Simulation summary

## ZnSiBi₂ in #123
DFT (r2SCAN) results
remark: doubtful
avg. Fermi velocity v_F: 10.08 10⁵ m/s

## ordered Nb₀.₇₅Ta₀.₂₅O₂ in #21, +2% (100) biaxial strain, out-of-plane dimension fixed
DFT-PBEsol results
calculated band gap: 0.00 eV

## zinc-blende GaP
DFT (r2SCAN) results
remark: without LO-TO splitting
highest Γ-point phonon frequency: 361 cm^-1
expt.: highest zone-centre phonon 366 cm⁻¹ (300 K, infrared reflectivity)

## ScMo₄Cr₂O₁₇ in #164
DFT (r2SCAN) results
maximum local spin moment: 2.350 μB

## CdTe in #181, +2% uniaxial deformation along [0001]
Stillinger-Weber (force field) results
E(ε) − E(0): 1.151 meV/atom
applied uniaxial stress (σ > 0 for tension): 0.600 GPa

## cubic perovskite LaScO₃ in #221
WC results
calculated band gap: 2.76 eV
expt.: LaScO3 (Pnma): band gap 6.0 eV (onset of optical conductivity)

## InAlP2 in P-4m2
GW (G₀W₀@PBE) results
calculated minimum direct band gap: 2.027 eV
expt.: In0.5Al0.5P (zincblende random alloy, F-43m): smallest direct gap 2.6 eV (film, low-temperature optical absorption)

## ScNbN₂O in #65, under uniaxial strain of +2% in the [010] direction, other dimensions fixed
PET-OMAD-S (machine-learned potential) results
E(ε) − E(0): 4.662 meV/atom
applied uniaxial stress (σ > 0 for tension): 4.683 GPa

## ordered Cs₃SeI₀.₅Cl₀.₅ in #187
DFT (r2SCAN) results
calculated density: 3.325 g/cm^3
average nearest-neighbor distance ⟨d_NN⟩: 3.542 Å
unit-cell parameter a: 8.436 Å
c-axis lattice parameter: 9.058 Å
mean distance between the selenium site and the 6 closest atoms: 3.373 Å

## AgCu₂Sb in #216, at a pressure of 6 GPa
SCAN results
average volume per atom: 15.6 Å3/atom

## InYAl₂N₄ in #25
PW91 results
remark: doubtful: it includes the strain energy of another functional's geometry
E_form: -0.88 eV per atom

## Pb4SSe2Te in Pm
rev-vdW-DF2 results
average volume per atom: 30.4 Å3/atom